Ba3 Ge1 Se4 (No. 221) by r²SCAN => formation energy -1.64 eV/atom
FeMg2TaO6 (Fm-3m) by PBE (remark: doubtful: it includes the strain energy of another functional's geometry) => formation energy -1.95 eV/atom
MoWS2Se2 (P-6m2), -0.75% biaxial strain in the (0001) plane by PBE+D3(BJ) => volume 18.3 Å³/atom
O2 Sn1 Zn1 (No. 99) by r2SCAN+rVV10 (remark: doubtful: it includes the strain energy of another functional's geometry) => formation energy -1.33 eV/atom
Co1 F1 O4 Se1 (No. 15) by PBE+U => formation energy -1.30 eV/atom
Ga2AlSb3 (I-4m2), +0.75% shear strain between [110] and [001] by HSE06@PBE => calculated band gap 0.70 eV
bcc In by PBEsol => density of states within about 0.2 eV of the Fermi level 0.464 states/eV per atom, mean Fermi velocity 15.00 10⁵ m/s
O6 Pb2 Ti1 Zr1 (No. 99) by PBE => energy relative to the P4/mmm structure -47.45 meV/atom
rhombohedral BaTiO3 by PBE => calculated band gap 2.34 eV; vs measured: BaTiO3 (P4mm): band gap = 3.2 eV (undoped)
KGaSe2 (I-42d) by PET-MAD-S 1.6 (machine-learned potential) => volume 28.9 Å³/atom
Au1 Sb2 (No. 225) by PBEsol (remark: without LO-TO splitting) => highest zone-center phonon frequency 109 cm-1
H1 Li1 O1 (No. 129), -2.4% [110] uniaxial strain by r2SCAN+D3(BJ) => volume 8.2 Å³/atom; vs measured: unstrained H1 Li1 O1 (P4/nmm): volume = 9.08 Å³/atom (diffraction)
C2 Si1 Ti1 (No. 186), -1.6% [0001] uniaxial strain by PBEsol => calculated smallest direct gap 1.000 eV
ordered Sn0.5Si0.5O2 (No. 216) by PBEsol => density 2.604 g/cm³, mean distance to the nearest neighbour 1.663 Å, lattice constant a 8.132 Å, mean distance from the Sn site to its 4 nearest neighbours 1.906 Å
Ge2 Mg3 O8 Zn1 (No. 166) by PBEsol+D3(BJ) => volume 10.1 Å³/atom
Ca2 Ga9 Mn1 Zn2 (No. 21) by PBE => formation energy -0.18 eV/atom